Computed values

[PBE+D3] wurtzite InSb, +1.6% strain applied along the [1-100] axis: calculated Eg = 0.0 eV; vs lab value: unstrained InSb (sphalerite, F-43m): band gap = 0.17 eV (300 K, direct)
[HSE06@PBE] K2PtC2 [P-3m1, trigonal]: calculated Eg = 1.7 eV
[DFT-HSE06] CdBrI [P-4m2, tetragonal], in the HgBrI lattice: calculated Eg = 2.9 eV
[DFT-PBE] Fe3SSe2 [P-3m1, trigonal]: calculated Eg = 0.0 eV
[DFT-HSE06] rock-salt NaCl [Fm-3m]: calculated Eg = 6.4 eV; vs lab value: band gap = 8.5 eV (NaCl type)
[HSEsol] CdHgSe2 [P-4m2, tetragonal]: calculated Eg = 0.6 eV
[DFT-PBE] Ga2PAs [P-4m2, tetragonal], in the In2PAs lattice: calculated Eg = 0.0 eV; vs lab value: unstrained GaP0.5As0.5 (alloy, F-43m): band gap = 2.05 eV
[DFT-PBE] Au2PbPSb [Amm2, orthorhombic], +1.5% biaxial strain parallel to (001): calculated Eg = 0.0 eV
[HSE06@PBE] Li2GeO3 [Cmc2_1, orthorhombic], -0.5% biaxial strain parallel to (010): calculated Eg = 5.4 eV; vs lab value: unstrained Li2GeO3 (Cmc21): optical gap = 6.0 eV
[HSE06@PBE] Pt5S7Se3 [P3m1, trigonal], -1.6% strain applied along the [1-100] axis (remark: doubtful: the k-points may have missed a band edge, or a crossing of bands): calculated Eg = 0.5 eV
[DFT-HSE06] InAl2P2As [P3m1, trigonal]: calculated Eg = 2.0 eV
[LAK] CSi5 [I-4m2, tetragonal]: calculated Eg = 0.0 eV
[DFT-HSE06] paraelectric CsH2PO4, [001] axis strained by -4.5%, remaining dimensions unchanged: calculated Eg = 7.3 eV
[DFT-PBEsol] Fe13Mn3 [P4/mmm, tetragonal], +0.75% biaxial strain parallel to (001): calculated Eg = 0.0 eV
[PBE0@PBE] HfSi3C4 [P3m1, trigonal]: calculated Eg = 2.3 eV
[DFT-HSE06] GeSi7 [P-43m, cubic]: calculated Eg = 1.1 eV
[WC] KCaF3 [Pm-3m, cubic]: calculated Eg = 6.2 eV; vs lab value: KCaF3 (Pnma): band gap = 10.86 eV
[r²SCANh] BaSrTi2O6 [R3m, rhombohedral]: calculated Eg = 3.3 eV; vs lab value: BaSrTi2O6 (alloy, Pm-3m): band gap = 3.46 eV (film, optical absorption edge)
[DFT-PBE] Ni4GeSi3 [P2_1, monoclinic], -1.5% biaxial strain parallel to (001): calculated Eg = 0.0 eV
[PBEsol+U] Mg3Zn2CdSe6 [P31m]: calculated Eg = 1.6 eV
[HSE06+D3(BJ)] CdSn5O6 [Cm, monoclinic], +1.5% strain applied along the [100] axis: calculated Eg = 0.9 eV
[GW (G₀W₀@PBE)] KNaH2Te2 [Pm], +2.4% uniaxial strain along [010]: calculated Eg = 3.7 eV
[DFT-PBE] Si4CGe3 [Amm2, orthorhombic], -3% strain applied along the [100] axis: calculated Eg = 0.0 eV
[DFT (LDA)] WMo3Te8 [Imm2, orthorhombic], -0.5% biaxial strain parallel to (010): calculated Eg = 0.7 eV
[WC] MgPbSSe [P3m1]: calculated Eg = 1.0 eV
[GFN1-xTB (tight binding)] Ti2AlO4 [Fd-3m, cubic], under 9 GPa: calculated Eg = 0.0 eV
[PBE0@PBE] Cd6Hg2MgZnTe10 [Pm, monoclinic]: calculated Eg = 1.6 eV
[HSE06@PBE] La2O3 [P6/mmm, hexagonal], initial space group P-62m: calculated Eg = 3.1 eV; vs lab value: La2O3 (P-3m1): band gap = 5.4 eV (single crystal, optical absorption edge)
[GLLB-SC] CsRbLi4Cl6 [C2/m, monoclinic], +1% biaxial strain parallel to (001): calculated Eg = 9.2 eV
[HSEsol] SnSi3O8 [Cmmm, orthorhombic]: calculated Eg = 5.3 eV
[DFT-HSE06] BiSbS3 [C2/m, monoclinic]: calculated Eg = 0.7 eV
[DFT-HSE06] Hf3TiO8 [I-42m, tetragonal]: calculated Eg = 5.1 eV